[DFT-PBEsol] CaMg7Hg8O16 (calcium magnesium mercury oxide) [C2/m]: calculated bandgap = 1.96 eV
[GW (G0W0 from r2SCAN)] Er2TeS2 [Immm], start: r²SCAN (remark: 4f levels left out): calculated bandgap = 3.09 eV
[r2SCAN+rVV10] AcSiSe3 [P2_1/c]: calculated bandgap = 2.75 eV
[DD-RSH-CAM with spin-orbit coupling] BaAg2SnS4 (barium silver tin sulfide) [I222]: calculated bandgap = 1.84 eV; vs experiment: band gap = 1.77 eV (powder, UV-Vis-NIR diffuse reflectance)
[hybrid DFT (HSE06)] BaSrNb4N8 [P-31m]: calculated bandgap = 3.25 eV
[r2SCANh] Sr24Sb7(BO3)8As [P-3m1]: calculated bandgap = 3.07 eV
[hybrid DFT (HSE06)] Ca4N2HI [R-3m]: calculated bandgap = 3.05 eV
[hybrid DFT (HSE06)] n = 2 Ruddlesden–Popper Sr3Ti2O7: calculated bandgap = 3.46 eV; vs experiment: band gap = 3.22 eV (powder, photoelectrochemical photocurrent spectrum)
[DD-r2SCANH with spin-orbit coupling] La2OSe2 [P2_1/c]: calculated bandgap = 3.31 eV
[DFT (r2SCAN)] Sc7NbW12O48 [P1]: calculated bandgap = 0.29 eV
[hybrid DFT (HSE06)] Rb2LiVO4 (rubidium lithium vanadium oxide) [Cmc2_1]: calculated bandgap = 5.62 eV; vs experiment: optical gap = 3.8 eV (at an unstated temperature, by diffuse reflectance, on a polycrystalline sample)
[r2SCANh] Ca7MgTi8Te8O48 [P312]: calculated bandgap = 4.02 eV
[hybrid DFT (HSE06)] Mg32Nb15AsO72 [P3]: calculated bandgap = 5.29 eV
[an optimally tuned hybrid with spin-orbit coupling] LiScGeO4 [Pnma]: calculated bandgap = 7.17 eV
[hybrid DFT (HSE06)] CdAsS3 [C2/m]: calculated bandgap = 2.58 eV
[DFT (r2SCAN)] K9Ta10O30 [P-1]: calculated bandgap = 0.00 eV
[r2SCAN+rVV10] Fe-Rh-Ga compound FeRh5Ga4 [P4/mmm]: calculated bandgap = 0.00 eV
[hybrid DFT (HSE06)] sulvanite-type Cu3TaTe4: calculated bandgap = 0.60 eV
[r2SCANh] Sm3AuO6 (samarium gold oxide) [P-1] (remark: 4f levels left out): calculated bandgap = 3.19 eV
[HSE06+D3] K2P3 (potassium phosphide) [Fmmm]: calculated bandgap = 1.27 eV
[hybrid DFT (HSE06)] NaScP2S6 [Fdd2]: calculated bandgap = 3.76 eV
[r2SCANh] HfTi15S32 [R-3m]: calculated bandgap = 0.33 eV
[hybrid DFT (HSE06)] YGa3N4 (yttrium gallium nitride) [Cm]: calculated bandgap = 2.55 eV
[an optimally tuned hybrid with spin-orbit coupling] BaSiN2 [Cmce]: calculated bandgap = 4.57 eV; vs experiment: optical gap = 4.1 eV (roughly, at an unstated temperature)
[hybrid DFT (HSE06)] Gd3FeO6 (gadolinium iron oxide) [Cmc2_1]: calculated bandgap = 4.35 eV
[evGW0] KTl(CN)4 [I41/a]: calculated bandgap = 9.39 eV
[DFT (r2SCAN)] Sr2GeO4 [P2_1/c]: calculated bandgap = 4.50 eV
[DD-r2SCANH with spin-orbit coupling] Cu3SbS3 [P212121]: calculated bandgap = 1.73 eV; vs experiment: Cu3SbS3 (I-43m): band gap = 1.0 eV (approximate)
[DFT (r2SCAN)] Hf32C31 (hafnium carbide) [Pm-3m], without spin polarization: calculated bandgap = 0.00 eV
[r2SCAN+rVV10] WMo3Sb4O4F36 [P1]: calculated bandgap = 4.09 eV
[HSE06+D3] hexagonal GaTe: calculated bandgap = 0.58 eV; vs experiment: GaTe (P63/mmc): smallest direct gap = 1.45 eV (film, optical transmission)
[DFT (r2SCAN)] ThBi2 [Pnma]: calculated bandgap = 0.00 eV